At the HSE06 level, cobaltous phosphate (space group Cmce, orthorhombic) shows a volume of 10.1 Å³/atom. Experimentally, Co3(PO4)2 (P21/c) has a volume of 11.17 Å³/atom (diffraction).